Computed values

Q: What does HSE06 give for SnSbTe3 (P21/m) (on the lattice of GeSbTe3) (remark: doubtful)?
A: The DOS within ~0.2 eV of E_F is 0.360 states/eV per atom.

Q: What does WC give for LaAgAs (P63/mmc)?
A: The DOS within ~0.2 eV of E_F is 0.909 states/eV per atom.

Task: estimate the vdW-DF3-opt1 result for V2TiSiC4 (P3m1) (on the lattice of Ta2TiSiC4).
Answer: DOS within ~0.2 eV of E_F 0.629 states/eV per atom

Task: estimate the rMS-RPBEl result for Co2AgAl (P3m1) (+1% uniaxial strain along [1-100]).
Answer: DOS within ~0.2 eV of E_F 0.572 states/eV per atom, average Fermi velocity 3.500 10⁵ m/s, spin polarization near E_F -41.16 % and largest local magnetic moment (spin contribution) 1.943 Bohr magnetons

Q: What does LDA give for Ga4AlN3As2 (Imm2)?
A: The DOS within ~0.2 eV of E_F is 0.061 states/eV per atom.

Q: What does HISS give for SrZn2SnGe (I4mm)?
A: The DOS within ~0.2 eV of E_F is 0.161 states/eV per atom.

Q: What does PBEsol give for Ti3Mn2Fe (P4/mmm) (-1.5% biaxial strain in the (001) plane)?
A: The DOS within ~0.2 eV of E_F is 0.871 states/eV per atom, the largest local magnetic moment (spin contribution) is 0.000 Bohr magnetons, the E(ε) − E(0) is 7.002 meV/atom and the mean biaxial stress (tension positive) is -5.690 GPa.

Q: What does vdW-DF3-opt2 give for Cu2AgZn (P4/mmm)?
A: The DOS within ~0.2 eV of E_F is 0.288 states/eV per atom.

Task: estimate the PBEsol result for Mo2AlRh (I4/mmm).
Answer: DOS within ~0.2 eV of E_F 0.607 states/eV per atom, average Fermi velocity 5.356 10⁵ m/s, direction-averaged Drude plasma frequency 6.238 eV, intraband plasma frequency ω_p (E ∥ ab) 6.535 eV, unscreened plasma frequency along c 5.597 eV and (ρλ)_avg over directions 8.199 10⁻¹⁶ Ω m²

Task: estimate the SOGGA result for CoAl7 (Fm-3m).
Answer: DOS within ~0.2 eV of E_F 0.530 states/eV per atom

Q: What does r2SCAN give for Nb4RuAlC2 (P-6m2)?
A: The DOS within ~0.2 eV of E_F is 0.456 states/eV per atom.

Q: What does OFR2 give for Ti3Cu (I4/mmm)?
A: The DOS within ~0.2 eV of E_F is 1.449 states/eV per atom and the average Fermi velocity is 1.811 10⁵ m/s.

Task: estimate the HISS result for Y2IrNi3 (R-3m) (on the lattice of Sc2IrNi3).
Answer: DOS within ~0.2 eV of E_F 0.579 states/eV per atom

Task: estimate the rMS-RPBEl result for Ta3Ru (Pm-3n).
Answer: DOS within ~0.2 eV of E_F 0.623 states/eV per atom

Q: What does PBEsol give for InGa2NAs2 (Cm)?
A: The DOS within ~0.2 eV of E_F is 0.091 states/eV per atom, the G_VRH is 41.27 GPa, the Young's modulus (Voigt–Reuss–Hill average) is 106.0 GPa, the ν_H is 0.284, the H_V (empirical estimate) is 6.232 GPa and the longitudinal sound velocity v_l (polycrystalline) is 4.830 km s⁻¹.

Task: estimate the LDA result for RhCo7 (Fm-3m) (on the lattice of RhCu7).
Answer: DOS within ~0.2 eV of E_F 1.391 states/eV per atom, spin polarization near E_F -58.69 % and largest local magnetic moment (spin contribution) 1.831 Bohr magnetons

Q: What does MS-B86bl give for TaMn2 (I4/mmm)?
A: The DOS within ~0.2 eV of E_F is 1.297 states/eV per atom and the average Fermi velocity is 2.693 10⁵ m/s.

Task: estimate the r2SCAN+rVV10 result for Ca2Mg3Pd2 (C2/m) (+2% biaxial strain in the (001) plane).
Answer: DOS within ~0.2 eV of E_F 0.497 states/eV per atom, E(ε) − E(0) 3.981 meV/atom and mean biaxial stress (tension positive) 1.319 GPa

Q: What does MS2 give for HfScCu (I4mm)?
A: The DOS within ~0.2 eV of E_F is 1.371 states/eV per atom and the average Fermi velocity is 2.179 10⁵ m/s.

Q: What does r2SCAN+SOC give for tetragonal SrRuO3 (I4/mcm) (-1% uniaxial strain along [001])?
A: The DOS within ~0.2 eV of E_F is 0.251 states/eV per atom, the largest local magnetic moment (spin contribution) is 1.414 Bohr magnetons and the maximum magnitude of the site-projected orbital moment is 0.033 Bohr magnetons.
In experiments on unstrained SrRuO3 (Pnma), the ordered moment is 1.4 μB (for Ru, neutron powder diffraction).

Q: What does HSE06 give for Co2AlGe2 (P-3m1)?
A: The DOS within ~0.2 eV of E_F is 0.262 states/eV per atom, the G_VRH is 73.09 GPa, the Young's modulus (Voigt–Reuss–Hill average) is 189.7 GPa, the elastic stiffness c11 is 232.6 GPa, the elastic stiffness c12 is 73.08 GPa and the elastic stiffness c13 is 114.4 GPa.

Q: What does BLYP give for Ti3MoIr2 (Cmmm)?
A: The DOS within ~0.2 eV of E_F is 0.483 states/eV per atom.

Q: What does LDA give for AuGaTe2 (P3m1)?
A: The DOS within ~0.2 eV of E_F is 0.635 states/eV per atom.

Task: estimate the r2SCAN result for MgYCuZn (F-43m).
Answer: DOS within ~0.2 eV of E_F 0.495 states/eV per atom and average Fermi velocity 5.665 10⁵ m/s